formula; space group; system; method; remark; result; experiment
La2YTi3O9; P-3m1; -; vdW-DF-C09; -; density of states within about 0.4 eV of the Fermi level 0.407 states/eV per atom; -
Au₄CuAgSn₆; P3m1; -; DFT (PBEsol); -; "lattice constant a 4.298 Å; lattice constant c 16.32 Å; density 10.63 g/cm³; mean distance to the nearest neighbour 2.744 Å; shortest distance from Au to its first shell of neighbours 2.577 Å; longest distance from Au to its first shell of neighbours 2.856 Å"; -
LiCuBr2; Pmn21; -; DFT (PBEsol); -; "lowest optical phonon at the zone centre (negative if imaginary) 37.59 cm⁻¹; mean electronic relative permittivity 4.070"; -
tetradymite-type Sb₂SeTe₂; -; uniaxial strain ∥ [11-20]: +3%; PBE+D3(BJ); -; "lattice constant c 28.95 Å; density 6.403 g/cm³; mean distance to the nearest neighbour 2.986 Å; shortest distance from Te to its first shell of neighbours 2.985 Å; longest distance from Te to its first shell of neighbours 3.002 Å; mean transverse strain -0.994 %"; unstrained Sb2SeTe2 (rhombohedral tetradymite, R-3m): a = 4.178, c = 29.896 Å (300 K, hexagonal setting, powder XRD)
ScFeO₃; R3c; -; DFT (PBEsol); -; volume 9.8 Å³ per atom; -
Ga₂AlAs₃; Imm2; biaxial ε_∥ = -2%, (001) plane; DFT-LDA; without LO-TO splitting; top optical phonon 377 cm⁻¹; -
Co₃Pd₃In₂Bi₂; Pmm2; biaxial ε_∥ = +2%, (010) plane; DFT (PBEsol); -; volume 18.2 Å³ per atom; -
SnSi₃; P-4m2; -; HSE06@PBE; -; theoretical smallest direct gap 0.985 eV; -
InTe; -; nanosheet; r2SCAN meta-GGA; -; ionization potential 5.65 eV; -
SnSeTe; P3m1; -; rVV10; doubtful: it includes the strain energy of another functional's geometry; energy of formation -0.14 eV per atom; -
LiNbO3-type MgSiO₃; -; uniaxial strain ∥ [0001]: -3%; DFT (PBE); -; "lowest optical phonon at the zone centre (negative if imaginary) 252.7 cm⁻¹; mean electronic relative permittivity 3.348; long-wavelength refractive index (mean over directions) 1.830; birefringence (extraordinary less ordinary index) -0.008"; "unstrained MgSiO3 (enstatite (orthorhombic), Pbca): size of the birefringence = 0.009; unstrained MgSiO3 (Pbca): electronic permittivity = 2.76 (along a, 60 K, polarised infrared reflectance); unstrained MgSiO3 (enstatite): refractive index = 1.65 (approximate average index)"
GeAsSe; -; sheet; DFT (PBEsol); -; lowest optical phonon at the zone centre (negative if imaginary) 25.74 cm⁻¹; -
CsCl-type RuSi; Pm-3m; +1.5% biaxial strain in the (110) plane; DFT (PBEsol); -; "density 8.556 g/cm³; mean distance to the nearest neighbour 2.511 Å; shortest distance from Ru to its first shell of neighbours 2.511 Å; longest distance from Ru to its first shell of neighbours 2.558 Å; strain normal to the (110) plane -1.328 %"; unstrained RuSi (β, B2, Pm-3m): density = 8.5 g/cm³
TiSi3O8; Cmmm; -; DFT (PBEsol); -; "density 4.246 g/cm³; mean distance to the nearest neighbour 1.792 Å; lattice constant a 6.028 Å; lattice constant b 6.123 Å; lattice constant c 5.512 Å; mean distance from the Ti site to its 6 nearest neighbours 1.920 Å"; -
Sr₃Co₈C₆; Fmmm; -; DFT (PBE); -; largest spin moment on one atom 0.460 μB; -
VGeSi; Fdd2; uniaxial strain ∥ [100]: +0.75%; r2SCAN meta-GGA; -; volume 13.6 Å³ per atom; -
ZrTe5; Cmcm; +1% uniaxial strain along [100]; PBE+D3(BJ); -; volume 32.3 Å³ per atom; -
Sc₃AlN₄; R-3m; -; HSE06 hybrid DFT; -; theoretical smallest direct gap 2.654 eV; -
ScCu₂InO₄; C2/m; biaxial ε_∥ = -4.5%, (010) plane; DFT-LDA; -; volume 12.3 Å³ per atom; -
D019 Ti₃Al; -; uniaxial strain ∥ [0001]: -0.5%; WC; -; volume 16.2 Å³ per atom; unstrained Ti3Al (P63/mmc): volume = 16.72 Å³/atom (300 K, diffraction)
Nb₂WCrN₄; Pmm2; -; DFT (PBEsol); -; volume 9.9 Å³ per atom; -
Pb₃GeO₄; Cm; -; rev-vdW-DF2; -; theoretical band gap 1.52 eV; -
InGa₃P₄; R3m; -; WC; -; theoretical smallest direct gap 0.970 eV; -
WMoCo₆; P-6m2; uniaxial strain ∥ [11-20]: +1%; DFT (PBE); -; mean transverse strain -0.261 %; -
Ag₄Te₃; R-3m; -; DFT (PBEsol); -; "density 8.235 g/cm³; mean distance to the nearest neighbour 2.846 Å; lattice constant a 4.188 Å; lattice constant c 32.43 Å; mean distance from the Te site to its first shell of neighbours 2.882 Å"; -
Co₂NiAl; I4/mmm; applied [100]–[001] shear of +2.25%; DFT (PBEsol); -; "density of states within about 0.2 eV of the Fermi level 1.163 states/eV per atom; mean Fermi velocity 2.278 10⁵ m/s; spin polarisation near the Fermi level -63.86 %; largest spin moment on one atom 1.175 μB; energy relative to the unstrained cell 2.385 meV/atom; shear stress 3.092 GPa"; -
BiSbTe3; R3m; -2.25% biaxial strain in the (0001) plane; CHGNet 0.3.0+D3(BJ) (machine-learned potential); -; volume 32.2 Å³ per atom; -
IrNiGe₂; Pmn2₁; biaxial ε_∥ = +0.5%, (001) plane; DFT (PBE); -; "energy relative to the unstrained cell 0.547 meV/atom; mean in-plane stress, positive in tension 1.101 GPa"; -
Fe3CoNi8; Pmmm; -0.75% biaxial strain in the (100) plane; DFT (PBEsol); -; net moment 1.21 μB per atom; -
TaNbN₂; Ama2; biaxial ε_∥ = -1.6%, (100) plane; DFT (PBE); -; "energy relative to the unstrained cell 13.89 meV/atom; mean in-plane stress, positive in tension -12.91 GPa"; -
BeCdSSe; R3m; -; DFT (PBEsol); -; energy of formation -0.68 eV per atom; -
CeCuBi; F-43m; -; PET-OMat-S (machine-learned potential); without LO-TO splitting; top optical phonon 144 cm⁻¹; -